Computed values

Task: estimate the PET-MAD-S 1.6 (machine-learned potential) result for ScYAl2N4 (scandium yttrium aluminum nitride) [P2/m].
Answer: average volume per atom 10.6 A^3/atom

Task: estimate the PBE+U result for Li5Cr4FeO10 (lithium chromium iron oxide) [R-3m].
Answer: average volume per atom 9.3 A^3/atom

Q: What does RPBE give for TiMoN2 (titanium molybdenum nitride) [P-3m1]?
A: The lowest optical phonon frequency at Γ (imaginary shown as negative) is 211.3 1/cm.

Task: estimate the PBEsol result for Mn2SiB [Pmn21].
Answer: formation energy per atom -0.30 eV per atom

Task: estimate the PBEsol result for SrZrNi4P4 (strontium zirconium nickel phosphide) [C2/m] (-1% equibiaxial strain in (100)).
Answer: lattice parameter along the a axis 10.14 angstrom, unit-cell parameter b 3.772 angstrom, unit-cell edge length c 7.600 angstrom, ρ 6.614 g/cm3, nearest-neighbor distance averaged over all atoms 2.339 angstrom and shortest Sr–X distance (X in the first shell) 2.944 angstrom

Q: What does GFN1-xTB (tight binding) give for w-BN (ε_[11-20] = -1.6%, uniaxial)?
A: The average volume per atom is 5.8 A^3/atom.
Experimentally, unstrained BN (F-43m) has a volume of 5.91 Å³/atom (diffraction).

Q: What does PBE give for the Cu-Pt-Ga compound Cu6PtGa [P4/mmm] (-3% equibiaxial strain in (110))?
A: The electronic density of states near the Fermi level (within about 0.2 eV) is 0.358 states/eV per atom, the energy relative to the unstrained structure is 15.95 meV atom⁻¹ and the average in-plane stress (σ_xx + σ_yy)/2 (tensile > 0) is -6.258 GPa.

Task: estimate the PBE result for CdCoO2 (cadmium cobalt oxide) [Pmc2_1] (magnetic moments reversed on every other (100) plane).
Answer: magnetic moment per atom 0.00 μB/atom

Task: estimate the PET-OMat-S (machine-learned potential) result for HfMoV2O8 (hafnium molybdenum vanadium oxide) [P2].
Answer: average volume per atom 12.7 A^3/atom

Task: estimate the PBE result for hcp Nb [P63/mmc].
Answer: electronic density of states near the Fermi level (within about 0.2 eV) 1.408 states/eV per atom and Fermi-surface average of v_F 4.706 10⁵ m/s

Q: What does PET-OMat-S (machine-learned potential) give for EuIn2Si2 [P4mm]?
A: The formation energy per atom is 0.01 eV per atom.

Q: What does LDA give for NbMoSn2S8 (niobium molybdenum tin sulfide) [Pmm2] (+1.5% equibiaxial strain in (010)) (remark: doubtful: it includes the strain energy of another functional's geometry)?
A: The energy relative to the unstrained structure is 5.245 meV atom⁻¹.

Task: estimate the PBE result for Ca2Zn3O5 (calcium zinc oxide) [Immm] (4 GPa).
Answer: lattice parameter along the a axis 3.149 angstrom, unit-cell parameter b 4.182 angstrom, unit-cell edge length c 18.14 angstrom, ρ 4.953 g/cm3 and nearest-neighbor distance averaged over all atoms 2.079 angstrom

Task: estimate the rSCAN result for HfTiO2S2 [Cmmm].
Answer: computed VBM–CBM gap 0.00 eV

Q: What does GFN1-xTB (tight binding) give for marshite (CuI)?
A: The average volume per atom is 29.7 A^3/atom.
Experiment gives it a volume of 29.08 Å³/atom (diffraction).

Task: estimate the PBEsol result for a nanosheet of NbWS2Se2 (+1% uniaxial strain along the shortest lattice vector).
Answer: in-plane transverse strain -0.238 %

Q: What does HSE06 give for pyrochlore AgTaO3 (-2.4% equibiaxial strain in (110))?
A: The computed VBM–CBM gap is 2.46 eV.

Task: estimate the PBE+U result for AgCu3Mn2F12 (silver copper manganese fluoride) [Cmmm].
Answer: average volume per atom 12.9 A^3/atom

Task: estimate the PBEsol result for GaB3N2Sb2 [P3m1].
Answer: electronic density of states near the Fermi level (within about 0.2 eV) 0.171 states/eV per atom

Task: estimate the LDA result for CdAl2Bi2 [Cmmm].
Answer: formation energy per atom 0.24 eV per atom

Task: estimate the PBEsol result for SnSiO4 [C2] (ε_[010] = +0.75%, uniaxial).
Answer: average electron effective mass 0.63 m_0

Q: What does PBE give for Sc3Mn2Ge3 (scandium manganese germanide) [Cmcm]?
A: The lattice parameter along the a axis is 4.038 angstrom, the unit-cell parameter b is 10.51 angstrom and the unit-cell edge length c is 13.29 angstrom.

Task: estimate the r2SCAN+D3(BJ)-ATM+SOC result for Al4Te2SeS [P3m1].
Answer: average electron effective mass 0.64 m_0

Task: estimate the r2SCAN result for C15 NaPt2 [Fd-3m].
Answer: lowest optical phonon frequency at Γ (imaginary shown as negative) 76.36 1/cm

Q: What does PW91 give for GeSi7C8 [P3m1]?
A: The computed lowest direct band-gap energy E_dir is 3.365 eV.

Q: What does LDA+U give for BiFeO3 (bismuth iron oxide) [R3c] (remark: not the ground state)?
A: The largest atomic spin magnetic moment is 4.146 μ_B.
In experiments on it, the ordered moment is 3.7 μB (perovskite, for Fe, neutron diffraction).

Task: estimate the optB88-vdW result for the Nb-Co compound NbCo [P-6m2].
Answer: magnetic moment per atom 0.25 μB/atom

Task: estimate the PET-OMat-S (machine-learned potential) result for AlIn3P4 [P-43m] (remark: without LO-TO splitting).
Answer: highest Γ-point phonon frequency 380 1/cm

Q: What does HSE06@PBE give for Mg2SnSiN4 [I-4] (ε_[001] = -0.8%, uniaxial)?
A: The computed VBM–CBM gap is 3.22 eV.

Task: estimate the RPBE result for ZnNi2O4 spinel.
Answer: magnetic moment per atom 0.29 μB/atom

Task: estimate the LDA result for Na2Bi2S3Se [Imm2] (ε_[001] = +1.6%, uniaxial).
Answer: average volume per atom 23.4 A^3/atom

Q: What does PBE+D3(BJ) give for W4S7Se [Pm] (-2.4% biaxial strain in the (001) plane, other dimensions held)?
A: The energy relative to the unstrained structure is 20.32 meV atom⁻¹ and the average in-plane stress (σ_xx + σ_yy)/2 (tensile > 0) is -7.881 GPa.